{"formula": "Ba3SrMg2S6", "sg": "Cm", "xc": "PBEsol", "εs": 14}
{"formula": "In5As3S2O", "sg": "Pmm2, No. 25", "xc": "SOGGA", "average volume per atom [A^3/atom]": 27}
{"formula": "elemental selenium", "sg": "Cmcm, No. 63", "xc": "r2SCAN+D3(BJ)", "calculated lowest direct bandgap [eV]": 1.049, "lab value": "Se (P3221): smallest direct gap = 1.95 eV (at an unstated temperature)"}
{"formula": "LuScIn", "sg": "P4/nmm, No. 129", "xc": "HISS", "N(E) within ~0.2 eV of EF [states/eV per atom]": 0.630}
{"formula": "Br3F", "sg": "Cmc2_1, No. 36", "xc": "sX-LDA", "calculated energy gap [eV]": 2.5}
{"formula": "Ir5CuAl4", "sg": "P4/mmm, No. 123", "case": "keeping the Ni5CuAl4 lattice", "xc": "r2SCAN", "basal-plane resistivity due to electron-phonon scattering at 300 K [uOhm cm]": 3.019, "c-axis resistivity due to electron-phonon scattering at 300 K [uOhm cm]": 10.85, "λ": 0.158, "electron MFP at 300 K [nm]": 67.45}
{"formula": "In4NP2As", "sg": "Cm, No. 8", "xc": "r2SCAN", "mean separation ⟨d⟩ between phosphorus and its 4 closest neighbors [Å]": 2.554}
{"formula": "CsKSb2SSe3", "sg": "P1", "case": "-2.25% biaxial strain in the (001) plane", "xc": "SevenNet-0 (machine-learned potential)", "energy difference ΔE with respect to the unstrained lattice [meV/atom]": 1.945, "avg. in-plane stress (+ = tension) [GPa]": -0.363}